DFT results

We ran PET-OMat-S (machine-learned potential) on PbHfO3 (lead hafnium oxide) (space group R3m) (under biaxial strain of +1% in the (0001) plane) and found that its atomic volume is 14.8 Å³/atom. When unstrained PbHfO3 (Pbam) is measured, the volume is 14.10 Å³/atom (100 K, diffraction).
We ran AM05 on intermetallic MnFe2 (space group Fmmm) and found that its DOS within ~0.2 eV of E_F is 1.170 states/eV per atom, its average Fermi velocity is 3.053 10⁵ m/s, its near-E_F spin polarization is 43.32 % and its highest spin magnetic moment among all atomic sites is 2.102 Bohr magnetons.
We ran GGA-PBEsol on ZrTiN2 (zirconium titanium nitride) (space group P4/mmm) (under biaxial strain of +0.5% in the (110) plane) and found that its lattice parameter a is 3.125 Å, its lattice parameter c is 4.422 Å, its calculated density is 6.426 g/cm^3, its average nearest-neighbor distance is 2.202 Å, its shortest Zr–X distance (X in the first shell) is 2.202 Å and its maximum distance from Zr to its first-shell neighbors is 2.217 Å.
We ran DFT-LDA on 2H-SiC (space group P63mc) (+2% biaxial strain in the (11-20) plane) (remark: without LO-TO splitting) and found that its highest optical phonon frequency at Γ is 807 1/cm. In experiments on unstrained SiC (3-layer polytype, F-43m), the highest zone-centre phonon is 795 cm⁻¹ (Raman).
We ran GGA-PBEsol on Ni3Pd3Sb2 (nickel palladium antimonide) (space group I-4m2) (remark: doubtful) and found that its DOS within ~0.2 eV of E_F is 0.530 states/eV per atom.
We ran PBE+D3(BJ) on BiSbSeTe2 (space group Cm) and found that its shortest Bi–X distance (X in the first shell) is 3.038 Å and its maximum distance from Bi to its first-shell neighbors is 3.177 Å.
We ran GGA-PBE on intermetallic FeCoPtNi (space group Pmmm) (under biaxial strain of -1.6% in the (001) plane) and found that its atomic volume is 12.2 Å³/atom.
We ran GGA-PBEsol on W3Mo5N8 (tungsten molybdenum nitride) (space group Pm) and found that its computed energy gap is 0.00 eV.